Compound, Space group, Case, Method, Result, observed
trigonal mercury selenide, P3_221, "ε_[1-100] = +1.6%, uniaxial", DD-r2SCANH, theoretical minimum direct band gap 2.210 eV, unstrained HgSe (F-43m): band gap = 0.0 eV (zero-gap material)
CdS, P42/mnm, -, DFT (LDA), theoretical minimum direct band gap 0.999 eV, "CdS (greenockite, P63mc): band gap = 2.4 eV"
orthorhombic magnesium tin selenide (Mg2SnSe4), Cmc2_1, -, DFT-HSE06, theoretical minimum direct band gap 1.270 eV, -
RbBaCl3, R-3, -, DFT-HSE06, theoretical minimum direct band gap 6.518 eV, -
rhombohedral Sc2SeTe2, R-3m, +2.4% (0001) biaxial strain, DFT-r2SCAN, theoretical minimum direct band gap 1.277 eV, -
high tridymite (silica), -, -, DSH, theoretical minimum direct band gap 10.56 eV, "SiO2 (P42/mnm): optical gap = 8.75 eV (single crystal, 290 K, optical absorption threshold)"
orthorhombic InSbS3, Cmc2_1, in the InSbSe3 lattice, r2SCAN+D3(BJ), theoretical minimum direct band gap 1.335 eV, -
tetragonal lithium barium orthosilicate, I-42m, -, DFT-r2SCAN, theoretical minimum direct band gap 5.530 eV, -
tetragonal Mg2Ge5ZnO8, P4mm, -, DFT (LDA), theoretical minimum direct band gap 0.991 eV, -
boron subarsenide (B6As), -, "[0001], [11-20] shear strain component = +1.5%", DFT-PBEsol, theoretical minimum direct band gap 2.523 eV, "B6As (R-3m): smallest direct gap = 3.46 eV (film, room-temperature spectroscopic ellipsometry)"
orthorhombic C10H4F2O2S, Pnma, 3 GPa, r2SCAN+D3(BJ), theoretical minimum direct band gap 3.638 eV, -
rhombohedral cadmium scandium tin oxide (CdSc2SnO6), R3, -, DD-RSH-CAM, theoretical minimum direct band gap 5.272 eV, -
rhombohedral CH6BF4N3, R3m, -, HSE06+D3, theoretical minimum direct band gap 7.481 eV, optical gap = 6.42 eV (UV transmission cut-off edge)
orthorhombic scandium(III) telluride, Fddd, +1% (100) biaxial strain, DFT-HSE06, theoretical minimum direct band gap 0.719 eV; strain energy 1.419 meV atom⁻¹; direction-averaged in-plane stress σip (positive for tension) 0.778 GPa, -
orthorhombic magnesium lanthanum yttrium oxide (Mg2La3YO8), Amm2, -, WC, theoretical minimum direct band gap 2.708 eV, -
trigonal CaPbTeO6, P312, -, r2SCAN+D3(BJ), theoretical minimum direct band gap 2.528 eV, -